Computed values

## intermetallic RuAl3 in P63/mmc
TM results
DOS near EF (about ±0.2 eV): 0.271 states/eV per atom

## copper rhodium fluoride (CuRhF6) in P-3
SevenNet-l3i5 (machine-learned potential) results
Voigt–Reuss–Hill shear modulus: 22.97 GPa
isotropic Young's modulus in the Voigt–Reuss–Hill (VRH) scheme: 53.50 GPa
max. Γ phonon freq. (computed cell): 517.8 cm⁻¹
relative energy vs. R-3 ordering: 46.43 meV atom⁻¹
isotropic Poisson ratio (VRH): 0.165
polycrystalline longitudinal sound velocity: 3.511 km s⁻¹

## intermetallic NbW8 in I4/mmm, -3% (001) biaxial strain
DFT-PBEsol results
volume: 15.3 Å3/atom

## PtPdGeSi in Pm
SCAN results
remark: doubtful: it includes the strain energy of another functional's geometry
E_form: -0.64 eV/atom

## C4H10N2O4 in P212121, (001) biaxial strain, ε∥ = -1.5%, ε⊥ = 0
HSE06+D3 results
calculated Eg^dir: 6.739 eV
harmonic mean of the directional hole effective masses: 4.476 m_e
measured: unstrained C4H10N2O4 (P212121): optical gap = 5.1 eV (single crystal, UV-vis absorbance and diffuse reflectance edge)

## niobium carbide (Nb3C4) in Immm
DFT-PBEsol results
volume: 10.2 Å3/atom

## TiZrSe2Te2 in P3m1, at 1.5 gigapascals
r2SCAN+rVV10 results
volume: 25.6 Å3/atom

## La3Au3Bi4 in I-43d
DFT-r2SCAN results
volume: 28.1 Å3/atom

## RbTlSc2Se4 in P-6m2
SevenNet-0 (machine-learned potential) results
volume: 27.4 Å3/atom

## WV2SiGe5 in P1, uniaxial strain ε = -3.6% along [010]
DFT-r2SCAN results
maximum distance from V to its first-shell neighbors: 2.826 Å
mean ε_trans: 0.706 %

## AgCs2GeBr5Cl in I4mm
DFT (LDA) results
volume: 29.4 Å3/atom

## calcium tungstate (CaWO4) in R-3m, at the lattice parameters of CaUO4
DFT-HSE06 results
calculated Eg^dir: 2.998 eV

## CdSnSSe in P2/m, -0.8% (001) biaxial strain
DFT-PBEsol results
strain energy per atom: 0.777 meV atom⁻¹
average in-plane stress (σxx + σyy)/2 (tensile > 0): -0.610 GPa

## iron palladium telluride (Fe3PdTe8) in C2/m
MACE-MPA-0 (machine-learned potential) results
remark: without LO-TO splitting
highest phonon wavenumber at q = 0 (without LO–TO splitting): 186 cm⁻¹

## Na3NO3Se in R3c, at the lattice parameters of Ag3NO3Se
DFT-PBEsol results
electron effective mass: 0.43 m_e

## InBiS2 in R-3m, +1.6% biaxial strain in the (0001) plane
DFT-r2SCAN results
strain component in the direction normal to (0001): -0.488 %

## Ca2SnO4 in Pbam
SOGGA results
calculated E_gap: 2.85 eV
measured: band gap = 5.05 eV

## Al4Ga2AsSb5 in Pmm2
DFT-PBEsol results
volume: 28.0 Å3/atom

## Hf4Si5Ge3 in Cm
DFT-PBEsol results
bulk modulus B0: 132 GPa

## AlGa3S4Cl4 in Cm
DFT (LDA) results
volume: 22.1 Å3/atom

## Sc2NbVO8 in I-4m2, on the lattice of Y2NbVO8
HSE06+BSE results
binding energy Eb of the lowest-energy direct exciton: 1.068 eV
energy of the lowest optically active exciton: 3.905 eV
n(589 nm) with excitonic effects: 2.256

## Cr3Ti3CN5 in P3m1
MACE-MPA-0 (machine-learned potential) results
E_form: -0.98 eV/atom

## intermetallic BaPdBi2 in Cmcm, at the lattice parameters of BaNiBi2
DFT-PBEsol results
DOS near EF (about ±0.2 eV): 0.288 states/eV per atom

## cesium sodium vanadium oxide (CsNa2VO4) in I-42m
DFT-PBEsol results
calculated Eg^dir: 3.700 eV